| formula | symmetry | theory | remark | result | measured |
|---|---|---|---|---|---|
| Rb8LaFe | Fmmm | r2SCAN meta-GGA | - | maximum local magnetic moment 3.04 μB; modulus of the electron spin polarization P(E_F) 2 % | - |
| BaHgTe2 | C2/m | r²SCAN+rVV10 | - | density 6.26 g/cm^3; formation energy ΔE_cp relative to the most competing phases 134 meV per atom; atomization energy per atom 3.00 eV per atom | - |
| Li2InGaTe4 | I-42m | HSEsol | - | ΔE_f -0.72 eV per atom | - |
| PbCuO3 | Cc | r2SCAN meta-GGA | - | magnetic moment per atom 0.00 Bohr magnetons per atom | - |
| wurtzite MnSe | - | r²SCAN+rVV10 | - | maximum local magnetic moment 4.24 μB; spontaneous magnetization 0.00 T; FM stabilisation energy against the most favourable competing order -132.9 meV per magnetic atom | - |
| LaEuAlO4 | I4mm | r2SCAN meta-GGA | - | theoretical lowest direct bandgap 0.19 eV | - |
| Zr3V5Co | Imma | r2SCAN meta-GGA | - | average volume per atom 16.2 A^3/atom | - |
| AgAlSi2P4 | I-42m | r²SCAN+rVV10 | - | density 3.37 g/cm^3; atomization energy per atom 4.10 eV per atom | - |
| talc-1A (Mg3Si4O10(OH)2) | - | r²SCAN+rVV10 | - | ΔE_f -2.84 eV per atom | formation enthalpy = -5915.9 kJ/mol, or -2.9197 eV/atom (298 K) |
| Sc2Te3 | R-3m | r²SCAN+rVV10 | - | density 5.24 g/cm^3; atomization energy per atom 4.57 eV per atom | Sc2Te3 (phase not stated): density = 5.29 g/cm³, cohesive energy = 4.38 eV per atom (heats of formation) |
| ClO2F | Cm | derived from diffusion Monte Carlo on cohesion (with LDA's fixed nodes, against r²SCAN+rVV10) | - | downward DMC correction to the cohesive energy 0.32 eV per atom | - |
| K2S2O6 | P321 | r2SCAN meta-GGA | - | average volume per atom 17.4 A^3/atom | volume = 17.40 Å³/atom (diffraction) |
| Cs2Zn3S4 | Ibam | HSE06 hybrid DFT | - | theoretical lowest direct bandgap 3.90 eV; density 4.15 g/cm^3; formation energy ΔE_cp relative to the most competing phases -31 meV per atom | density = 4.22 g/cm³ (Cs2Mn3S4 type, directly measured density) |
| Li4Sr3Ge2N6 | C2/m | r2SCAN meta-GGA | - | modulus of rigidity (G) 59 GPa; Young's modulus 146 GPa | - |
| TlVCl3 | Pm-3m | HSE06 hybrid DFT | - | theoretical lowest direct bandgap 3.62 eV; density 4.83 g/cm^3 | - |
| NaBaBO3 | C2/m | PBE0 | - | average volume per atom 13.6 A^3/atom | volume = 13.52 Å³/atom (296 K, diffraction) |
| SrZrF6 | Fm-3m | HSE06 hybrid DFT | - | theoretical energy band gap 9.34 eV | - |
| Mg5O3(TeO3)2 | P1 | r²SCAN+rVV10 | - | magnetic moment per atom 0.00 Bohr magnetons per atom | - |
| CsHg5Cl11 | C2/m | HSE06 hybrid DFT | - | theoretical energy band gap 3.93 eV | - |
| LaCoGe | P4/nmm | DFT (PBE) | - | maximum local magnetic moment 0.53 μB; spontaneous magnetization 0.08 T; modulus of the electron spin polarization P(E_F) 14 %; FM stabilisation energy against the most favourable competing order 1 meV per magnetic atom | - |
| V7O15 | P1 | HSE06 hybrid DFT | - | theoretical lowest direct bandgap 2.38 eV; density 3.12 g/cm^3 | - |
| Ba2SnBr3Cl3 | P31m | HSEsol | - | theoretical energy band gap 4.22 eV | - |
| LuPdGa | P-62m | r2SCAN meta-GGA | - | bulk modulus B_0 111 GPa | - |
| PdGa5 | I4/mcm | r2SCAN meta-GGA | - | modulus of rigidity (G) 43 GPa; Young's modulus 111 GPa | - |
| LiMg2AlGe2 | P-4m2 | r2SCAN meta-GGA | - | ΔE_f -0.28 eV per atom | - |
| La(SeO4)Br | C2/m | a fit to the RPA's screening (on r²SCAN's bands) | - | screening parameter 1.30 Å⁻¹ | - |
| D024 HfPt3 | P6_3/mmc | r2SCAN meta-GGA | - | bulk modulus B_0 251 GPa | - |
| ZrSnB2 | P3m1 | r2SCAN meta-GGA | - | density 6.62 g/cm^3; formation energy ΔE_cp relative to the most competing phases 151 meV per atom; atomization energy per atom 5.98 eV per atom; density of states at the Fermi level 0.16 per eV per atom | - |
| CoVO(PO4) | C2/c | r²SCAN+rVV10 | - | magnetic moment per atom 0.12 Bohr magnetons per atom | - |
| CsCuI2 | C2/c | HSE06 hybrid DFT | - | theoretical lowest direct bandgap 3.70 eV | - |
| RbNaPtAs2 | Cmme | HSE06 hybrid DFT | - | theoretical energy band gap 1.67 eV | - |
| LiTmF4 | P2_1/m | r2SCAN meta-GGA | 4f levels left out | theoretical energy band gap 8.81 eV | - |